| compound | symmetry | theory | remark | result | measured |
|---|---|---|---|---|---|
| CsInTe2 | C2/c | AM05 | - | lattice constant a 12.517 Å; lattice constant b 12.518 Å; lattice constant c 18.302 Å; cell angle β 99.82 degrees | - |
| rynersonite (CaTa₂O₆) | - | PBE | - | lattice constant a 11.201 Å; lattice constant b 7.568 Å; lattice constant c 5.414 Å | a = 11.068, b = 7.505, c = 5.378 Å (diffraction, on the paper's own axes) |
| trigonal FeI₂ | P3̄m1, trigonal | optB86b-vdW | - | lattice constant a 3.958 Å; lattice constant c 6.651 Å | a = 4.04, c = 6.75 Å (CdI2 type) |
| wurtz-stannite Cu₂ZnSiS₄ | - | BLYP | - | lattice constant a 7.529 Å; lattice constant b 6.610 Å; lattice constant c 6.280 Å | a = 7.437, b = 6.4, c = 6.139 Å (single crystal, 296 K, single-crystal X-ray diffraction, on the paper's own axes) |
| monoclinic Na₂CdGe₂Se₆ | Cc, monoclinic | r²SCAN | - | lattice constant a 7.662 Å; lattice constant b 13.295 Å; lattice constant c 12.231 Å; cell angle β 98.68 degrees | - |
| CuAlTe2 | I-42d | revTPSS | - | lattice constant a 6.024 Å; lattice constant c 11.976 Å | a = 5.976, c = 11.8 Å (chalcopyrite, 298 K) |
| tolbachite (CuCl₂) | - | PBE0 | - | lattice constant a 7.337 Å; lattice constant b 3.302 Å; lattice constant c 7.533 Å; cell angle β 119.11 degrees | a = 6.799, b = 3.294, c = 6.772 Å (monoclinic layered, 2.55 K, neutron powder diffraction, on the paper's own axes) |
| tetragonal EuIr₂Si₂ | I4/mmm, tetragonal | rVV10 | - | lattice constant a 4.152 Å; lattice constant c 10.209 Å | a = 4.084, c = 10.111 Å (300 K, synchrotron powder diffraction) |
| cyanospinel K₂Hg(CN)₄ | - | AM05 | - | lattice constant a 12.956 Å | a = 12.786 Å (cubic) |
| orthorhombic KH₃Se₂O₆ | Pbcn, orthorhombic | optB88-vdW | - | lattice constant a 15.995 Å; lattice constant b 6.177 Å; lattice constant c 6.313 Å | - |
| monoclinic TaCl₅ | C2/m, monoclinic | LDA | - | lattice constant a 17.790 Å; lattice constant b 17.301 Å; lattice constant c 5.606 Å; cell angle β 90.44 degrees | - |
| galenobismutite (PbBi₂S₄) | - | SCAN | it relaxed far from the starting structure | lattice constant a 12.190 Å; lattice constant b 4.047 Å; lattice constant c 14.765 Å | a = 11.79, b = 4.1, c = 14.59 Å (diffraction, on the paper's own axes) |
| NdVO4 | I41/amd | HSE06+D3 | - | lattice constant a 7.291 Å; lattice constant c 6.389 Å | a = 7.331, c = 6.436 Å (zircon, powder XRD Rietveld) |
| MoPt2-type VPt₂ | - | revPBE | - | lattice constant a 2.754 Å; lattice constant b 3.837 Å; lattice constant c 8.457 Å | a = 2.724, b = 8.302 Å (X-ray powder diffraction, on the paper's own axes) |
| orthorhombic Bi₆Cu₃S₁₀I | Pnma, orthorhombic | r2SCAN+D3 | - | lattice constant a 17.428 Å; lattice constant b 3.975 Å; lattice constant c 27.225 Å | a = 17.476, b = 4.008, c = 27.391 Å (296 K, diffraction, on the paper's own axes) |
| tetragonal Cs₂Ag₂TiS₄ | P4₂/mcm, tetragonal | vdW-DF2 | - | lattice constant a 6.287 Å; lattice constant c 13.995 Å | a = 6.024, c = 13.566 Å (153 K, X-ray diffraction) |
| Heusler Co₂MnSi | Fm3̄m, cubic | B3LYP | - | lattice constant a 5.655 Å | a = 5.66 Å (polycrystal, 295 K, X-ray diffraction) |
| LaRh | Cmcm | RPBE | - | lattice constant a 4.031 Å; lattice constant b 11.552 Å; lattice constant c 4.235 Å | - |
| orthorhombic NaB₁₅ | Imma, orthorhombic | PBEsol | - | lattice constant a 5.814 Å; lattice constant b 10.264 Å; lattice constant c 8.365 Å | a = 5.847, b = 10.298, c = 8.415 Å (diffraction, on the paper's own axes) |
| russellite Bi₂WO₆ | - | rVV10 | - | lattice constant a 5.538 Å; lattice constant b 16.717 Å; lattice constant c 5.537 Å | a = 5.434, b = 16.432, c = 5.456 Å (296 K, diffraction, on the paper's own axes) |
| half-Heusler LaPdBi | - | LAK | - | lattice constant a 7.082 Å | a = 6.82 Å |
| cubic Mg₃Al₂Si₃O₁₂ | Ia3̄d, cubic | r2SCANh | - | lattice constant a 11.420 Å | a = 11.454 Å (diffraction) |
| Ca4GdO(BO3)3 | Cm | r²SCAN | - | lattice constant a 8.073 Å; lattice constant b 15.984 Å; lattice constant c 3.551 Å; cell angle β 101.33 degrees | a = 8.105, b = 16.032, c = 3.56 Å (295 K, powder XRD, on the paper's own axes) |
| C15 CaAl₂ | - | r2SCANh | - | lattice constant a 7.990 Å | a = 8.04 Å (C15 (Cu2Mg type), diffraction) |
| cubic LaOs₄Sb₁₂ | Im3̄, cubic | rVV10 | - | lattice constant a 9.536 Å | a = 9.309 Å (filled skutterudite, powder X-ray diffraction) |
| B33 HfPt | Cmcm | PBE+D3 | - | lattice constant a 3.345 Å; lattice constant b 10.276 Å; lattice constant c 4.293 Å | - |
| B1 SrSe | - | HSEsol | - | lattice constant a 6.204 Å | a = 6.232 Å (NaCl type) |
| brucite Mg(OH)₂ | - | BLYP | - | lattice constant a 3.209 Å; lattice constant c 5.099 Å | a = 3.147, c = 4.769 Å (brucite) |
| LBO (LiB₃O₅) | - | PBEsol | - | lattice constant a 8.386 Å; lattice constant b 7.353 Å; lattice constant c 5.221 Å | a = 8.478, b = 7.398, c = 5.22 Å (98 K, diffraction, on the paper's own axes) |
| trigonal Cs₃Bi₂I₆Cl₃ | P3̄m1, trigonal | AM05 | - | lattice constant a 8.334 Å; lattice constant c 10.258 Å | a = 8.244, c = 10.034 Å (trigonal layered <111> halide perovskite, 300 K, synchrotron powder XRD refinement) |
| rock-salt AgBr | Fm3̄m, cubic | vdW-DF2 | - | lattice constant a 6.040 Å | a = 5.76 Å |
| α-Sr₃(PO₄)₂ | R3̄m, rhombohedral | vdW-DF2 | - | lattice constant a 5.519 Å; lattice constant c 20.168 Å | a = 5.39, c = 19.79 Å |